When hexagonal AlC<sub>2</sub>InMo<sub>4</sub> [#187] is calculated with PET-OMat-S (machine-learned potential), the elastic constant C44 is 99.10 GPa, the Poisson's ratio (Hill average) is 0.278, the longitudinal speed of sound in a polycrystal is 6.083 km/s, the transverse speed of sound in a polycrystal is 3.373 km/s and the elastic Debye temperature is 463.1 K.

We ran DFT (r2SCAN) on cubic Ga<sub>3</sub>Y [#221] and found that its formation energy is -0.55 eV/atom.

When monoclinic PtS<sub>3</sub>SeW [#6] is calculated with r²SCAN+rVV10, the theoretical band gap is 0.00 eV.

We ran DFT (PBEsol) on A15 CoV<sub>3</sub> (uniaxial [110] strain of +3%) and found that its theoretical band gap is 0.00 eV.

We ran DFT (r2SCAN) on trigonal Ge<sub>4</sub>Ni<sub>6</sub>Pt [#156] (sheared by +1.5% between the [11-20] and [0001] axes) and found that its density of states within about 0.4 eV of the Fermi level is 0.558 states/eV per atom, its energy relative to the unstrained cell is 0.291 meV/atom and its shear stress is 0.495 GPa.

We ran DFT (r2SCAN) on rhombohedral AgIr<sub>4</sub>Pt<sub>2</sub>Ru [#166] and found that its volume is 15.2 Å³/atom.

When Y4HfRh5 [P4/mmm] is calculated with TASK, the density of states within about 0.2 eV of the Fermi level is 0.423 states/eV per atom.

We ran rVV10 on triclinic C<sub>4</sub>H<sub>4</sub>AlI<sub>3</sub>N<sub>2</sub> [#2] and found that its volume is 19.1 Å³/atom.

We ran HSEsol on cubic Co<sub>2</sub>Ta [#227] (remark: doubtful) and found that its volume is 12.9 Å³/atom. When it is measured, the volume is 12.59 Å³/atom (diffraction).

When tetragonal BaGa<sub>6</sub>Ir [#123] is calculated with DFT (r2SCAN), the volume is 20.0 Å³/atom.

We ran HSE06+BSE on monoclinic Cl<sub>4</sub>F<sub>2</sub>SnTl<sub>2</sub> [#12] and found that its binding energy of the lowest direct exciton is 0.945 eV and its refractive index at 589 nm with excitons is 2.132.

We ran DFT (PBEsol) on triclinic C<sub>4</sub>F<sub>2</sub>O<sub>2</sub>Tl [#2] (uniaxial [010] strain of -1.5%) and found that its energy relative to the unstrained cell is 0.169 meV/atom and its uniaxial stress, positive in tension is -0.177 GPa.

When B19 PtV [#51] is calculated with DFT (LDA), the formation energy is -0.59 eV/atom.

We ran evGW@r²SCAN on Mg3Nb6O11 [P-3m1] (+1.5% biaxial strain in the (10-10) plane) and found that its theoretical band gap is 1.30 eV.

When rhombohedral N<sub>8</sub>Sc<sub>3</sub>Ti<sub>5</sub> [#166] (uniaxial [1-100] strain of +2%) is calculated with DFT (r2SCAN), the density of states within about 0.4 eV of the Fermi level is 0.358 states/eV per atom, the energy relative to the unstrained cell is 5.341 meV/atom and the uniaxial stress, positive in tension is 8.597 GPa.

We ran DFT (PBEsol) on trigonal Cu<sub>2</sub>MgPd<sub>3</sub> [#164] (biaxially strained by +4.5% in the (10-10) plane) (remark: doubtful: the k-mesh, or the interpolation on it, may be too coarse) and found that its density of states within about 0.2 eV of the Fermi level is 0.241 states/eV per atom.